Simulation summary

1. PdAl2 (space group Fm-3m), (001) biaxial strain, ε = +3.6%: HSE06 (remark: without LO-TO splitting) highest optical phonon frequency at Γ 311 cm^-1
2. TaNb2Mo5 (space group I4/mmm): PET-OMat-S (machine-learned potential) (remark: without LO-TO splitting) highest optical phonon frequency at Γ 248 cm^-1
3. ordered Mg0.5Zn0.5Te (space group P-4m2), uniaxially strained by +2.4% along [001]: PBEsol (remark: without LO-TO splitting) highest optical phonon frequency at Γ 274 cm^-1
4. CaCuPtSi2 (space group I-4m2), (001) biaxial strain, ε = +1.2%: PBEsol (remark: without LO-TO splitting) highest optical phonon frequency at Γ 407 cm^-1
5. ordered Ba0.5Ca0.5As (space group P-6m2): r2SCAN (remark: without LO-TO splitting) highest optical phonon frequency at Γ 228 cm^-1
6. pyrite-type magnesium fluoride, 8 GPa: r2SCAN (remark: without LO-TO splitting) highest optical phonon frequency at Γ 521 cm^-1; vs observed: MgF2 (rutile, P42/mnm) at ambient pressure: highest zone-centre phonon 511.2 cm⁻¹ (single crystal, 300 K, Raman spectroscopy)
7. Mg2LuAg (space group F-43m): SevenNet-l3i5 (machine-learned potential) (remark: without LO-TO splitting) highest optical phonon frequency at Γ 210 cm^-1
8. TaAg2Cu3 (space group P4mm), 16 GPa: PBEsol (remark: without LO-TO splitting) highest optical phonon frequency at Γ 272 cm^-1
9. Ba2Au (space group I4/mmm): r2SCAN (remark: without LO-TO splitting) highest optical phonon frequency at Γ 98 cm^-1
10. YTi2Fe3 (space group P4/mmm): r2SCAN (remark: without LO-TO splitting) highest optical phonon frequency at Γ 365 cm^-1
11. RuO4 (space group I-42m), at 1.5 GPa: vdW-DF3-opt2 (remark: without LO-TO splitting) highest optical phonon frequency at Γ 936 cm^-1
12. Pb2CaMoO6 (space group C2/m): HSE06 (remark: without LO-TO splitting) highest optical phonon frequency at Γ 796 cm^-1